Computed values

| Crystal | Symmetry | Case | expt. | Functional | Remark | Result |
|---|---|---|---|---|---|---|
| WC-type molybdenum mononitride | - | - | a = 2.87, c = 2.81 Å (Bh); MoN (hexagonal): density = 9.18 g/cm³ (theoretical density) | PBE | - | lattice parameter along the a axis 2.870 Å; c-axis lattice parameter 2.848 Å; ρ 8.985 g/cm³; ⟨dNN⟩ 2.185 Å; minimum nearest-neighbour distance 2.185 Å |
| orthorhombic Co3NiSi8 | Cmmm | - | - | PBEsol | - | lattice parameter along the a axis 7.539 Å; lattice parameter b 10.64 Å; c-axis lattice parameter 3.758 Å |
| monoclinic CdHgTe2 | Cm | - | - | PBEsol | - | lattice parameter along the a axis 15.25 Å; lattice parameter b 4.600 Å; c-axis lattice parameter 13.00 Å |
| body-centered cubic molybdenum | - | substitutional Cr atom (Cr_Mo), on 1 of 32 sublattice sites | - | PBE | - | lattice parameter along the a axis 3.153 Å; average distance from the dopant site to its 8 nearest neighbors 2.707 Å; change in average atomic volume -0.739 % |
| hexagonal Cu3Sn | P6_3/mmc | - | Cu3Sn (orthorhombic Cu3Ti type, Pmmn): density = 8.9 g/cm³ | r²SCAN | - | lattice parameter along the a axis 5.537 Å; c-axis lattice parameter 4.239 Å; ρ 9.129 g/cm³; ⟨dNN⟩ 2.610 Å; minimum nearest-neighbour distance 2.572 Å |
| trigonal aluminum orthoarsenate (AlAsO4) | P3_121 | - | a = 5.06 Å, density = 3.36 g/cm³ (trigonal, 293 K, X-ray density) | PBE | - | lattice parameter along the a axis 5.141 Å; c-axis lattice parameter 11.47 Å; ρ 3.149 g/cm³; ⟨dNN⟩ 1.715 Å; avg. distance from As to its 4 NNs 1.706 Å |
| orthorhombic hafnium(IV) oxide (HfO2) | Pca2_1 | N substituting for O (N_O) (3-fold site), on 1 of 16 sublattice sites | - | PBE | - | lattice parameter along the a axis 5.291 Å; lattice parameter b 5.082 Å; c-axis lattice parameter 5.124 Å; average distance from the dopant site to its 3 nearest neighbors 2.159 Å; change in average atomic volume 0.642 % |
| trigonal B3N2P | P3m1 | Ge substituting for P (Ge_P), on 1 of 4 sublattice sites | - | r²SCAN | - | lattice parameter along the a axis 2.769 Å; c-axis lattice parameter 7.042 Å; average distance from the dopant site to its 4 nearest neighbors 1.936 Å; change in average atomic volume 0.669 % |
| trigonal S2Se4Sn3 | P3m1 | Sb substituting for Se (Sb_Se) (site 4 of 4), on 1 of 16 sublattice sites | - | PBE+D3(BJ) | - | lattice parameter along the a axis 3.797 Å; c-axis lattice parameter 17.77 Å; average distance from the dopant site to its 3 nearest neighbors 2.713 Å; change in average atomic volume -0.454 % |
| rhombohedral AlInO3 | R3m | - | - | r²SCAN | - | lattice parameter along the a axis 3.243 Å; c-axis lattice parameter 17.94 Å |
| HfTiO4 | P21 | - | HfTiO4 (Pbcn): density = 7.21 g/cm³ | PBEsol | - | lattice parameter along the a axis 4.844 Å; lattice parameter b 4.936 Å; c-axis lattice parameter 5.092 Å; ρ 7.920 g/cm³; ⟨dNN⟩ 1.965 Å; interaxial angle β in the conventional cell 90.11 ° |
| rhombohedral Sb2SeTe2 | R3m | Ge substituting for Sb (Ge_Sb) (next to 3 Se and 3 Te), on 1 of 14 sublattice sites | - | PBE+D3(BJ) | - | lattice parameter along the a axis 4.162 Å; c-axis lattice parameter 29.18 Å; average distance from the dopant site to its 6 nearest neighbors 2.907 Å; change in average atomic volume -1.056 % |
| rhombohedral Al2InO6Sc | R3 | Zn substituting for Al (Zn_Al) (site 1 of 2), on 1 of 8 sublattice sites | - | PBEsol | - | lattice parameter along the a axis 5.132 Å; c-axis lattice parameter 13.39 Å; average distance from the dopant site to its 6 nearest neighbors 2.061 Å; change in average atomic volume 1.933 % |
| orthorhombic trisodium antimonide (Na3Sb) | Cmcm | at a (11-20) biaxial strain of -1.2% | - | PBEsol | - | lattice parameter along the a axis 5.347 Å; lattice parameter b 9.077 Å; c-axis lattice parameter 9.317 Å |
| monoclinic GeO7Sc2Si | Cm | - | - | PBEsol | doubtful | lattice parameter along the a axis 6.477 Å |
| InSn | P63/mmc | - | - | PBE | - | lattice parameter along the a axis 4.506 Å; c-axis lattice parameter 6.823 Å; ρ 6.464 g/cm³; ⟨dNN⟩ 3.111 Å; minimum nearest-neighbour distance 3.111 Å |
| HfSnS4 | Imma | - | - | r²SCAN | - | lattice parameter along the a axis 7.295 Å; lattice parameter b 7.346 Å; c-axis lattice parameter 10.51 Å |
| CuCrS2 | R3m | As substituting for S (4-fold site), 1 in 14 | - | PBEsol | - | lattice parameter along the a axis 3.472 Å; c-axis lattice parameter 18.14 Å; average distance from the dopant site to its 4 nearest neighbors 2.365 Å; change in average atomic volume 0.674 % |
| trigonal Cd3Te4Zn | P3m1 | - | - | PBE | - | lattice parameter along the a axis 4.593 Å; c-axis lattice parameter 15.14 Å |
| tetragonal Cu2Ge2Sr | I4/mmm | - | a = 4.28, c = 10.31 Å | PBEsol | - | lattice parameter along the a axis 4.219 Å; c-axis lattice parameter 10.18 Å; ρ 6.600 g/cm³; ⟨dNN⟩ 2.614 Å; minimum nearest-neighbour distance 2.454 Å |
| zincblende tin monocarbide | - | B substituting for Sn (B_Sn), doped with 6.25% boron | - | PBE | - | lattice parameter along the a axis 5.001 Å; average distance from the dopant site to its 4 nearest neighbors 1.783 Å; change in average atomic volume -4.512 % |
| trigonal Cd3MgTe4 | P3m1 | - | - | PBE | - | lattice parameter along the a axis 4.647 Å; c-axis lattice parameter 15.20 Å |
| hexagonal NbSe4W | P-6m2 | Cl substituting for Se (Cl_Se) (next to 3 W), doped with 6.25% chlorine | - | PBE+D3(BJ) | - | lattice parameter along the a axis 3.336 Å; c-axis lattice parameter 12.53 Å; average distance from the dopant site to its 3 nearest neighbors 2.483 Å; change in average atomic volume -1.742 % |
| Co2GaAl | P4/mmm | - | - | PBE | - | lattice parameter along the a axis 2.876 Å; c-axis lattice parameter 5.741 Å; ρ 7.505 g/cm³; ⟨dNN⟩ 2.487 Å; minimum nearest-neighbour distance 2.485 Å |
| alpha-elemental tin | Fd-3m | substitutional Ge atom (Ge_Sn), on 1 of 32 sublattice sites | - | PBEsol | - | lattice parameter along the a axis 6.511 Å; average distance from the dopant site to its 4 nearest neighbors 2.684 Å; change in average atomic volume -1.179 % |
| trigonal GeSiSn2 | P3m1 | In substituting for Sn (In_Sn) (next to 1 Si and 3 Sn), doped with 6.25% indium | - | r²SCAN | - | lattice parameter along the a axis 4.251 Å; c-axis lattice parameter 14.23 Å; average distance from the dopant site to its 4 nearest neighbors 2.696 Å; change in average atomic volume -0.385 % |
| tetragonal barium zirconium oxide (BaZrO3) | I4/mcm | N substituting for O (N_O) (site 1 of 2), on 1 of 18 sublattice sites | - | PBE | - | lattice parameter along the a axis 5.990 Å; c-axis lattice parameter 8.472 Å; average distance from the dopant site to its 2 nearest neighbors 2.158 Å; change in average atomic volume 0.467 % |
| orthorhombic Al6As4PSb | C222 | Te substituting for As (Te_As) (site 2 of 2), doped with 25% tellurium | - | r²SCAN | - | lattice parameter along the a axis 5.795 Å; lattice parameter b 17.32 Å; c-axis lattice parameter 5.837 Å; average distance from the dopant site to its 4 nearest neighbors 2.739 Å; change in average atomic volume 4.128 % |
| rhombohedral CdLi2Mn3O8 | R-3m | Pd substituting for Li (Pd_Li), on 1 of 4 sublattice sites | - | PBE | doubtful | lattice parameter along the a axis 5.813 Å; c-axis lattice parameter 16.61 Å; average distance from the dopant site to its 3 nearest neighbors 2.189 Å; change in average atomic volume 0.893 % |
| WC-type TaC | P-6m2 | - | - | PBE | - | lattice parameter along the a axis 3.053 Å; c-axis lattice parameter 2.881 Å |
| hexagonal MoS2Se2W | P-6m2 | Re substituting for Mo (Re_Mo), on 1 of 4 sublattice sites | - | PBE+D3(BJ) | - | lattice parameter along the a axis 3.223 Å; c-axis lattice parameter 12.36 Å; average distance from the dopant site to its 6 nearest neighbors 2.393 Å; change in average atomic volume 0.123 % |
| monoclinic CHf3N3Zr | Cm | - | - | PBE | - | lattice parameter along the a axis 5.623 Å; lattice parameter b 3.242 Å; c-axis lattice parameter 10.76 Å; ρ 11.70 g/cm³; ⟨dNN⟩ 2.280 Å; avg. distance from Zr to its 6 NNs 2.311 Å |